With PET-OMAD-S (machine-learned potential), we obtain for Al2 Ga3 N6 Sc1 (space group Cm) (+0.75% [100] uniaxial strain) an average volume per atom of 12 Å3/atom. With MS2, we obtain for Al1 Ga1 N3 Sc1 (space group I4mm) ((001) biaxial strain, ε = -1%) a harmonic mean of the directional hole effective masses of 0.350 mₑ, a strain energy of 2.901 meV atom⁻¹ and an average in-plane stress (σ_xx + σ_yy)/2 (tensile > 0) of -4.380 GPa. Experimentally, unstrained Mn1 Ni1 Sb1 (C1_b half-Heusler, F-43m) has a band gap of 0 eV (metallic, no gap). Calculations on Mn1 Ni1 Sb1 (space group I4̄m2) (in the unit cell of AuMnSb) with DFT (PBE) yield a calculated energy gap of 0.0 eV. With GLLB-SC, we obtain for CdZnTe2 (space group P3m1) a calculated energy gap of 1.4 eV. With r2SCAN meta-GGA, we obtain for Ba1 Hf2 O6 Sn1 (space group P4/mmm) a harmonic mean of the directional hole effective masses of 0.540 mₑ. With PBE+D3(BJ), we obtain for HfTiI8 (space group C2) a calculated energy gap of 1.0 eV. Calculations on Ga2 In1 Mn3 Ni6 (space group P3̄m1) with r2SCAN meta-GGA yield a net spin moment of 1.2 μB/atom. Calculations on PdCuSn2 (space group P-3m1) with DFT (PBEsol) yield an average volume per atom of 19 Å3/atom. Measurements on SrRuO3 (Pnma) find a volume of 12.08 Å³/atom (diffraction). Calculations on cubic perovskite SrRuO₃ with DFT (PBE) yield an average volume per atom of 12 Å3/atom. With r2SCAN meta-GGA, we obtain for Hf2ZrTiN4 (space group C2/m) a unit-cell edge length a of 10.49 Å, a b-axis lattice constant of 3.174 Å, a cell length c of 5.496 Å, a ρ of 10.17 g/cm^3, an average nearest-neighbour interatomic distance of 2.209 Å and a β angle of the conventional unit cell of 99.96 deg. With SevenNet-l3i5 (machine-learned potential), we obtain for La1 Na1 O6 Ta2 (space group P4/mmm) a bulk modulus K of 187 GPa. Calculations on Ge1 O2 Sn1 (space group Cmc2₁) with rev-vdW-DF2 yield a formation energy from the elements of -1.3 eV/atom. Calculations on W3MoSe8 (space group Pmm2) (-3% uniaxial strain along [010]) with GFN1-xTB (tight binding) yield a calculated energy gap of 0.9 eV. With HSE06@PBE, we obtain for Al3 Ga1 S6 (space group Cm) a calculated energy gap of 2.7 eV. Calculations on Al1 B7 N8 (space group Fmm2) (at p = 2 GPa) with HSE06 hybrid DFT yield a calculated energy gap of 4.9 eV. Calculations on InAl2BP4 (space group P3m1) (-0.75% uniaxial strain along [0001]) with r2SCAN meta-GGA yield a mean lateral strain ε_lat of 0.175 %. In the lab, unstrained SnO2 (P42/mnm) shows a band gap of 3.6 eV (300 K, optical). With PBE0@PBE, we obtain for SnO2 (space group P63mc) (+1.5% biaxial strain in the (0001) plane) a calculated lowest direct band-gap energy E_dir of 3.458 eV. Calculations on Ge1 O8 Si1 W2 (space group Pmmm) ([001], [100] shear strain component = +2.25%) with PET-MAD-S 1.6 (machine-learned potential) yield a strain energy of 2.487 meV atom⁻¹ and a tangential stress of 3.553 GPa. With DFT (PBEsol), we obtain for Ge4 N8 Si1 Sn1 (space group Pm) (uniaxial ε_[100] = -2.4%, ε_⊥ = 0) a uniaxial tensile stress (negative in compression) of -5.068 GPa. Calculations on Mo1 Re1 Se8 W2 (space group Pm) with PBE+D3(BJ) yield an average volume per atom of 20 Å3/atom. With DFT (PBE), we obtain for MnFe4Pt2Ni3 (space group Pm) (-0.5% uniaxial strain along [010]) a distance from nickel to the furthest atom in its first coordination sphere of 2.692 Å and a mean lateral strain ε_lat of 0.131 %. With r²SCAN+D3(BJ), we obtain for S4 Ti1 Zr1 (space group P3̄m1) ((0001) biaxial strain, ε = +1.2%) a strain energy of 2.970 meV atom⁻¹ and an average in-plane stress (σ_xx + σ_yy)/2 (tensile > 0) of 1.989 GPa. With r2SCAN meta-GGA, we obtain for NaBe3MnF9 (space group P-6c2) a calculated E_CBM − E_VBM over the mesh k-points only (may exceed the true E_g, taken as 0 if below 0.1 eV) of 4.32 eV. Calculations on Au1 Fe1 Te2 (space group P3̄m1) with PET-OMat-S (machine-learned potential) yield a C44 of 5.83 GPa, a Γ-point frequency of the computational cell's topmost phonon branch of 177.0 cm^-1 and a Poisson's ratio (Voigt–Reuss–Hill average) of 0.388. With BLYP, we obtain for Ag3CuNi2Sn2 (space group P-4m2) (-0.8% uniaxial strain along [100]) a mean density of states in a window of roughly ±0.2 eV centred on E_F of 0.445 states/eV per atom. When Fe1 O4 P1 (Pnma) is measured, the ordered moment is 4.15 μB (for Fe, at 2 K, by neutron diffraction, on a powder). With DFT (PBE), we obtain for Fe1 O4 P1 (space group Cmcm) (remark: not the ground state) a mean density of states in a window of roughly ±0.4 eV centred on E_F of 0.145 states/eV per atom, a spin polarization near E_F of -15.89 % and a maximum local spin moment of 4.205 μ_B. With DFT (PBEsol), we obtain for Ca4 O6 Pd1 (space group R3̄c) (remark: doubtful: it includes the strain energy of another functional's geometry) a formation energy from the elements of -2.4 eV/atom. With SevenNet-l3i5 (machine-learned potential), we obtain for Al2 As1 Sb1 (space group P4̄m2) ((001) biaxial strain, ε = +2%) a lowest optical phonon frequency at Γ (imaginary shown as negative) of 81.52 cm^-1. Calculations on Ge1 Ni2 Pt2 Si3 (space group P4mm) ((001) biaxial strain, ε = -1%) with DFT (PBE) yield a mean density of states in a window of roughly ±0.2 eV centred on E_F of 0.285 states/eV per atom, a strain energy of 2.226 meV atom⁻¹ and an average in-plane stress (σ_xx + σ_yy)/2 (tensile > 0) of -2.428 GPa. Measurements on unstrained Cr3Si (Pm-3n) find a volume of 11.81 Å³/atom (diffraction). With r2SCAN meta-GGA, we obtain for Cr3Si (space group Pm-3n) (+1% biaxial strain in the (110) plane) an average volume per atom of 11 Å3/atom. With DFT (PBE), we obtain for a nanosheet of Mo1 Te4 W1 (biaxial in-plane strain ε = +2%) a lowest optical phonon frequency at Γ (imaginary shown as negative) of 68.28 cm^-1. With GFN1-xTB (tight binding), we obtain for Ge1 N8 Si5 (space group I4̄) ((110) plane strained biaxially by +2%, remaining dimensions unchanged) (remark: doubtful) a harmonic mean of the directional hole effective masses of 2.181 mₑ.